Computed values

As measured, Ag (P63/mmc) has a volume of 18.04 Å³/atom (diffraction). Within SCC-DFTB (tight binding), 4H-silver (initial space group P63/mmc) is found to have an average volume per atom of 19.3 Å³/atom.